Simulation summary

## Pb3HfNb2O9 (space group Cmmm, orthorhombic), (001) plane strained biaxially by -1%
PBEsol results
longest distance from Pb to its first shell of neighbours: 2.888 Å
strain normal to the (001) plane: 0.631 %

## ordered GaP0.5As0.5 (space group P3m1, trigonal)
GW (G0W0 from PBE) results
theoretical band gap: 1.40 eV
measured: GaP0.5As0.5 (alloy, F-43m): band gap = 2.0 eV (300 K)

## TiGe3O8 (space group C2/m)
MACE-MPA-0 (machine-learned potential) results
volume: 9.9 Å³/atom

## ReWMo2S8 (space group P-6m2, hexagonal)
GFN1-xTB (tight binding) results
remark: doubtful: it relaxed to a cell whose proportions differ from the given one's by over 8%
density of states within about 0.4 eV of the Fermi level: 0.212 states/eV per atom
shear modulus (Hill average): 20.91 GPa
Young's modulus (Hill average): 55.84 GPa
elastic constant C11: 144.8 GPa
elastic constant C12: 62.78 GPa
elastic constant C13: 12.88 GPa

## CSi11 (space group C222, orthorhombic)
r2SCAN results
density of states within about 0.4 eV of the Fermi level: 0.322 states/eV per atom

## HfSi (space group Cmmm)
LDA results
volume: 16.5 Å³/atom
measured: HfSi (Pnma): volume = 16.97 Å³/atom (diffraction)

## Rb2PbGeO4 (space group C2, monoclinic), in the Cs2PbGeO4 lattice
PBE0@PBE results
theoretical smallest direct gap: 4.648 eV

## Pt3NiGeSi3 (space group Pm)
RPBE results
density of states within about 0.2 eV of the Fermi level: 0.277 states/eV per atom

## rock-salt ScP (space group Fm-3m)
PBEsol results
density: 3.487 g/cm³
mean distance to the nearest neighbour: 2.625 Å
lattice constant a: 5.249 Å
mean distance from the P site to its 6 nearest neighbours: 2.625 Å
measured: density = 3.28 g/cm³ (X-ray), a = 5.309 Å (NaCl type, 298 K)

## TiW (space group Cmmm, orthorhombic), under uniaxial strain of +3% in the [010] direction, other dimensions fixed
PBEsol results
remark: without LO-TO splitting
highest zone-center phonon: 224 cm-1

## TiMo (space group Cmmm, orthorhombic), (001) plane strained biaxially by +1%
PBE results
volume: 16.1 Å³/atom

## α-zirconium, under uniaxial strain of -1% in the [11-20] direction
PBE results
volume: 23.3 Å³/atom
measured: unstrained Zr (P63/mmc): volume = 23.28 Å³/atom (diffraction)